DFT results

Crystal; Symmetry; Case; experiment; Method; Remark; Result
zinc-blende Si0.5Ge0.5; -; -; -; AM05; -; volume per atom 21.5 Å³ per atom
InGa2P3; Imm2; -; -; GW (G0W0 from PBEsol); -; calculated band gap 1.71 eV
Ga1 O6 Pb2 V1; P4/mmm; -; -; DFT (PBE); -; E_form -1.65 eV per atom
ordered Ge0.5Sn0.5O; P4mm; -; -; PBE+rVV10L; -; harmonic mean of the directional hole effective masses 1.106 m_0
InSbSe2Te; R3m; -; -; PBE+D3(BJ); doubtful: the gap is so narrow that the bands may be inverted; CBM effective mass 0.20 m_0
1T-HfSe2; -; -; -; optB88-vdW; -; "Hill shear modulus 23.97 GPa; E_Hill 59.09 GPa; C11 126.3 GPa; C12 26.47 GPa; C13 10.62 GPa"
CsRb3Se6; Cm; -1.5% biaxial strain in the (001) plane; -; HSE06@PBE; -; calculated band gap 1.29 eV
Ba1 Bi1 Cd1 F1; P4/nmm; +2% axial strain in the [001] direction; -; PET-MAD-S 1.6 (machine-learned potential); without LO-TO splitting; top zone-centre optical mode 214 cm⁻¹
ordered LiTa0.5Nb0.5O3; R3; under biaxial strain of -1.5% in the (0001) plane; -; DFT (PBEsol); doubtful; CBM effective mass 2.18 m_0
Ba2 Co1 Mo1 O6; Fm-3m; -; -; r2SCAN meta-GGA; doubtful: the cell's symmetry or starting geometry may have kept it from a lower structure; DOS within ~0.2 eV of E_F 0.467 states/eV per atom
rock-salt LaS; Fm-3m; at 3 GPa; -; rev-vdW-DF2; -; "DOS within ~0.2 eV of E_F 0.567 states/eV per atom; mean magnitude of the group velocity on the Fermi surface 6.960 10⁵ m/s; intraband plasma frequency ω_p (isotropic average) 5.814 eV; orientation-averaged ρλ product 11.02 10⁻¹⁶ Ω m²"
InGaTe2; -; sheet; -; DFT (PBE); without LO-TO splitting; top zone-centre optical mode 238 cm⁻¹
Ge1 O8 Si2 Zr1; Cmm2; -; -; SevenNet-0+D3(BJ) (machine-learned potential); -; E_form -2.53 eV per atom
vaesite (NiS2); -; under biaxial strain of +2% in the (001) plane; -; r2SCAN meta-GGA; -; "DOS within ~0.4 eV of E_F 0.715 states/eV per atom; strain energy 4.265 meV/atom; average in-plane stress (σ_xx + σ_yy)/2 (tensile > 0) 2.436 GPa"
SnSi4C5; I-4; at 12 GPa; -; PBE+D3; -; calculated band gap 1.63 eV
Ba3 In2 O6; I4/mmm; -; band gap = 2.8 eV (tetragonal, powder); HSE06 hybrid DFT; -; calculated band gap 2.29 eV
Al3 C5 Zr3; P63/mmc; P = 3 GPa; Al3 C5 Zr3 (P63/mmc) at ambient pressure: a = 3.347, c = 27.642 Å (powder, X-ray diffraction), density = 5.02 g/cm³ (ceramic); r2SCAN meta-GGA; -; "a-axis length 3.333 Å; lattice parameter c 27.48 Å; volumetric mass density 5.208 g/cm³; average nearest-neighbour interatomic distance 2.133 Å; distance from zirconium to the closest atom in its first coordination shell 2.295 Å; maximum distance from Zr to its first-shell neighbors 2.481 Å"
Bi2 Ge1 Te4; R3m; under biaxial strain of -3% in the (0001) plane; unstrained Bi2 Ge1 Te4 (R-3m): band gap = 0.23 eV; rVV10; -; calculated lowest direct bandgap 0.448 eV
Cu1 Ir1 Ni1; P3m1; -; -; DFT (PBE); -; net magnetic moment μ 0.22 μ_B/atom
Li2ScTiRh4; R-3m; -; -; MS2; -; DOS within ~0.2 eV of E_F 0.475 states/eV per atom
MnPd2Cu; Fm-3m; -; -; DFT (PBEsol); -; volume per atom 13.6 Å³ per atom
ordered HgS0.125Se0.5Te0.375; P3m1; -; -; Stillinger-Weber (force field); -; "C44 15.46 GPa; ν_VRH 0.347; polycrystalline longitudinal sound velocity 2.935 km s⁻¹; transverse sound velocity v_t of the polycrystalline aggregate 1.422 km s⁻¹; Debye temperature from elastic constants 153.6 K"
Cd1 Li1 O4 V1; P4322; -; -; PBE+U; -; "a-axis length 6.221 Å; lattice parameter c 8.656 Å"
Al4 N1 P3; P-43m; -; -; PBE+D3; -; "Hill shear modulus 57.08 GPa; E_Hill 144.5 GPa; C11 155.4 GPa; C12 76.59 GPa; C44 73.19 GPa"
zinc-blende CdS; -; -; volume = 24.81 Å³/atom (diffraction); MACE-MPA-0 (machine-learned potential); -; volume per atom 26.3 Å³ per atom
ordered MoSe0.5S1.5; P3m1; under biaxial strain of +1.6% in the (0001) plane; -; rev-vdW-DF2; -; strain component in the direction normal to (0001) -0.673 %
zinc-blende GeC; -; uniaxial strain ∥ [111]: +3.6%, transverse dimensions constant; -; PET-OMAD-S (machine-learned potential); -; lowest ω_opt(Γ) (< 0 if imaginary) 605.9 cm⁻¹
Hf1 Sb4 Sr1 Zn4; P2/m; -; -; DFT (PBEsol); -; DOS within ~0.2 eV of E_F 0.387 states/eV per atom
Al5PAs4; R3m; +1% biaxial strain in the (0001) plane; -; PET-OMat-S (machine-learned potential); -; "strain energy 2.235 meV/atom; average in-plane stress (σ_xx + σ_yy)/2 (tensile > 0) 1.534 GPa"
Al1 As3 In2; Cc; under biaxial strain of -1% in the (010) plane; -; HSE06@PBE; -; calculated band gap 1.09 eV
Mg3Zn3SSe5; P3m1; on the lattice of Cd3Zn3SSe5; -; DFT (PBE); -; harmonic mean of the directional hole effective masses 0.421 m_0
Mn2Fe4CdPb; R-3m; -; -; MACE-MPA-0 (machine-learned potential); without LO-TO splitting; top zone-centre optical mode 212 cm⁻¹